{"compound": "spinel CuRh2S4", "method": "rVV10", "P-wave velocity [km/s]": 5.31, "transverse sound velocity v_t [km/s]": 2.48, "Debye characteristic temperature [K]": 320}
{"compound": "W", "method": "vdW-DF-cx", "P-wave velocity [km/s]": 5.25, "transverse sound velocity v_t [km/s]": 2.85, "Debye characteristic temperature [K]": 377, "lab value": "longitudinal speed of sound 5.2 km/s (298 K), transverse speed of sound 2.9 km/s, Debye temperature 384 K (bcc, 0 K, from elastic constants)"}
{"compound": "PtHg2", "space_group": "P4/mmm", "method": "LAK", "P-wave velocity [km/s]": 2.53, "transverse sound velocity v_t [km/s]": 1.12, "Debye characteristic temperature [K]": 125, "lab value": "Debye temperature 167 K (tetragonal, 199Hg Mössbauer recoil-free fraction)"}
{"compound": "rutile MnF2", "method": "revPBE", "P-wave velocity [km/s]": 5.46, "transverse sound velocity v_t [km/s]": 2.69, "Debye characteristic temperature [K]": 364, "lab value": "longitudinal speed of sound 5.777 km/s (rutile, 298 K, isotropic Hill average from single-crystal elastic constants, ultrasonic pulse), transverse speed of sound 2.764 km/s (rutile, 293 K, Hill average of single-crystal constants, pulse ultrasonic), Debye temperature 367 K (rutile type, derived from elastic constants)"}
{"compound": "cubic KTaO3", "method": "r2SCAN+rVV10", "P-wave velocity [km/s]": 7.50, "transverse sound velocity v_t [km/s]": 4.41, "Debye characteristic temperature [K]": 620, "lab value": "Debye temperature 594 K (cubic perovskite, from elastic constants, low-temperature limit)"}
{"compound": "orthorhombic GdMnO3", "method": "r2SCAN+D4", "P-wave velocity [km/s]": 5.91, "transverse sound velocity v_t [km/s]": 3.11, "Debye characteristic temperature [K]": 455, "lab value": "Debye temperature 474 K (calorimetric, approximate, from low-temperature specific heat)"}
{"compound": "LiSn2As2", "space_group": "R-3m", "method": "r2SCAN", "P-wave velocity [km/s]": 3.21, "transverse sound velocity v_t [km/s]": 1.55, "Debye characteristic temperature [K]": 162}
{"compound": "AlB2-type CrB2", "method": "revPBE", "P-wave velocity [km/s]": 9.62, "transverse sound velocity v_t [km/s]": 5.91, "Debye characteristic temperature [K]": 971, "lab value": "Debye temperature 570 K (calorimetric, low temperature, acoustic modes only convention, low-temperature heat capacity)"}
{"compound": "corundum-type V2O3", "space_group": "R-3c", "method": "revPBE", "P-wave velocity [km/s]": 8.05, "transverse sound velocity v_t [km/s]": 4.36, "Debye characteristic temperature [K]": 666, "lab value": "longitudinal speed of sound 7.517 km/s (α-Al2O3 type (trigonal), single crystal, 273 K, Hill average, ultrasonic pulse), transverse speed of sound 4.058 km/s (α-Al2O3 type (trigonal), single crystal, 273 K, Hill average, ultrasonic pulse), Debye temperature 580 K"}
{"compound": "O3-LiVO2", "method": "MS2", "P-wave velocity [km/s]": 7.50, "transverse sound velocity v_t [km/s]": 4.38, "Debye characteristic temperature [K]": 693}
{"compound": "chalcopyrite CuFeS2", "method": "PBE+D3", "remark": "D3 may have made this false", "P-wave velocity [km/s]": 4.92, "transverse sound velocity v_t [km/s]": 2.13, "Debye characteristic temperature [K]": 277, "lab value": "longitudinal speed of sound 4.72 km/s (tetragonal chalcopyrite, ceramic, 300 K, ultrasonic 5 MHz transducer), transverse speed of sound 2.536 km/s (tetragonal chalcopyrite, ceramic, 300 K, ultrasonic 5 MHz transducer), Debye temperature 294 K (chalcopyrite)"}
{"compound": "BaSn5", "space_group": "P6/mmm", "method": "vdW-DF2", "P-wave velocity [km/s]": 2.60, "transverse sound velocity v_t [km/s]": 1.21, "Debye characteristic temperature [K]": 119, "lab value": "Debye temperature 182.5 K (hexagonal, AlB2-derived variant, single crystal, calorimetric, relaxation heat capacity)"}